## SnPb7Se4Te4 [No. 6], -2.4% equibiaxial strain in (010)
r2SCAN+rVV10 results
lattice parameter a: 8.708 Å
b lattice parameter: 4.533 Å
unit-cell edge length c: 13.05 Å
density: 8.175 g cm⁻³
average distance from each atom to its closest neighbor: 3.052 Å
shortest Sn–X distance (X in the first shell): 2.987 Å

## Pb2ZnGe2O7 [P-421m]
DD-RSH-CAM results
calculated minimum vertical band gap: 4.608 eV
median of the optical transition energies: 9.907 eV

## TaCu3 [No. 194]
DFT (PBEsol) results
remark: without LO-TO splitting
ω_max(Γ): 241 cm⁻¹

## tungsten dioxide [No. 60]
DFT-LDA results
DOS within ~0.4 eV of E_F: 0.316 states/eV per atom

## Mn3Pd5 [No. 123], spin polarization neglected
BEEF-vdW results
DOS within ~0.4 eV of E_F: 1.704 states/eV per atom

## Mg2CdHgSe4 [No. 121]
PET-OMAD-S (machine-learned potential) results
bulk modulus K: 48 GPa

## CaMgZn2Se4 [No. 38]
hybrid DFT (HSE06) results
V/N: 28.1 Å^3/atom

## antiperovskite Ba3SnO [No. 221], at 4 gigapascals
PBEsol+D3(BJ) results
V/N: 28.2 Å^3/atom
expt.: Ba3SnO (Pm-3m) at ambient pressure: volume 32.34 Å³/atom (diffraction)

## Pt7Si [No. 225]
DFT (r2SCAN) results
V/N: 15.0 Å^3/atom

## Pb2HgO2Cl2 [No. 12]
DFT (r2SCAN) results
formation enthalpy: -1.16 eV/atom

## MgZn2InGaO6 [Pm]
DFT (r2SCAN) results
electron effective mass m*: 0.24 m_0

## FeCo4Pt6Ni [No. 25]
DFT-LDA results
remark: doubtful: it includes the strain energy of another functional's geometry
formation enthalpy: -0.07 eV/atom

## SrMgHg2In2 [No. 164], lattice parameters set to SrMgAg2In2 values
DFT (PBEsol) results
DOS within ~0.2 eV of E_F: 0.358 states/eV per atom

## BaAgAlH6 [No. 216]
DFT (PBEsol) results
DOS within ~0.2 eV of E_F: 0.061 states/eV per atom

## Zr3S4Te2 [No. 12]
r2SCAN+D3(BJ) results
formation enthalpy: -1.58 eV/atom

## BaInVF6 [P312]
DFT (PBEsol) results
V/N: 19.0 Å^3/atom

## Fe4As3PSe4 [P-1], P-1 order with 50% unlike pairs
DFT (r2SCAN) results
calculated bandgap energy: 0.46 eV

## In4PbGe3Te4 [Pm], +1.5% biaxial strain in the (001) plane
BEEF-vdW results
V/N: 36.8 Å^3/atom

## Cu4AlInS6 [No. 8], under uniaxial strain of +1% in the [001] direction
DFT (r2SCAN) results
calculated bandgap energy: 0.00 eV

## V4Mo3Ru2 [No. 164]
PET-OMAD-S (machine-learned potential) results
V/N: 13.7 Å^3/atom

## PbTaNbV2O11 [No. 160], -1% equibiaxial strain in (0001)
DFT (PBEsol) results
V/N: 14.9 Å^3/atom

## ZrTiFe2Ir2Ga2 [No. 115]
DFT (PBEsol) results
V/N: 13.8 Å^3/atom

## LaLuAl2O6 [No. 164]
DFT (PBEsol) results
photon energy at which the absorption coefficient reaches 10 μm⁻¹: 4.609 eV
reflectance (589 nm): 12.53 %
refractive index at a wavelength of 589 nm: 2.096
Im(ñ) at 589 nm: 0.000
refractive index at a wavelength of 193 nm: 2.561
Im(ñ) at 193 nm: 0.908

## Cr3NiP4 [No. 2]
PBEsol+DMFT results
remark: not the ground state
largest lasting magnetic moment of any d shell in the paramagnetic regime: 1.172 μB
max. d-shell μ_inst: 2.194 μB
mass enhancement m*/m: 1.946

## ScHBrI [No. 156]
rev-vdW-DF2 results
formation enthalpy: -1.40 eV/atom

## MnTcF6 [No. 225], ferromagnetic (001) sheets with alternating magnetization
DFT (r2SCAN) results
calculated bandgap energy: 1.96 eV

## UNi2P2O10 [No. 2]
DFT (r2SCAN) results
remark: without LO-TO splitting
ω_max(Γ): 1093 cm⁻¹

## Co2Ni3Pt3Al4 [No. 6], at 5 gigapascals
DFT (r2SCAN) results
V/N: 12.5 Å^3/atom

## Ni5PdIn9 [P31m]
DFT (r2SCAN) results
DOS within ~0.4 eV of E_F: 0.317 states/eV per atom

## Mg7S5Se2 [No. 166], -0.8% equibiaxial strain in (0001)
DFT (r2SCAN) results
V/N: 18.1 Å^3/atom

## Hf3Pt [Cmcm]
DFT (PBEsol) results
DOS within ~0.2 eV of E_F: 1.126 states/eV per atom

## Al2B2P3As [No. 156]
hybrid DFT (HSE06) results
lowest ω_opt(Γ) (< 0 if imaginary): 67.39 cm⁻¹